Computed values

compound & space group & system & theory & remark & result & experimental value \\
\hline
Cd2Mg3ZnTe6 & P1 & - & DFT (PBEsol) & - & static k value 10 & - \\
Ga$_{2}$SrH$_{2}$ & No. 164 & - & PET-OMat-S (machine-learned potential) & - & V/N 16 Å3/atom & volume = 15.71 Å³/atom (diffraction) \\
AgAuCaBa & No. 216 & - & HISS & - & calculated VBM–CBM gap 0.0 eV & - \\
Mg$_{2}$Si & No. 225 & under uniaxial strain of -3.6% in the [001] direction, other dimensions fixed & DFT (PBEsol) & - & strain energy per atom 10.74 meV/atom; uniaxial tensile stress (negative in compression) -4.609 GPa & - \\
Mg$_{2}$GeZn$_{2}$O$_{5}$ & No. 160 & - & BEEF-vdW & - & directionally averaged hole effective mass (harmonic mean) 3.639 m0 & - \\
HfSc$_{2}$O & No. 194 & - & SevenNet-0 (machine-learned potential) & doubtful: it relaxed to a cell whose proportions differ from the given one's by over 8% & elastic constant C$_{44}$ 8.96 GPa; Poisson's ratio (Voigt–Reuss–Hill average) 0.444; polycrystalline P-wave velocity 5.131 km s⁻¹; transverse sound velocity v$_{t}$ of the polycrystalline aggregate 1.633 km s⁻¹; Debye temperature derived from elastic moduli 211.3 K & - \\
ordered Ba$_{0.5}$Ca$_{0.5}$FBr & No. 99 & - & revTPSS & - & directionally averaged hole effective mass (harmonic mean) 1.227 m0 & - \\
TiHf$_{2}$S$_{5}$Se & No. 8 & - & rVV10 & - & frequency of the lowest Γ-point optical mode (negative values denote imaginary frequencies) -56.47 cm⁻¹ & - \\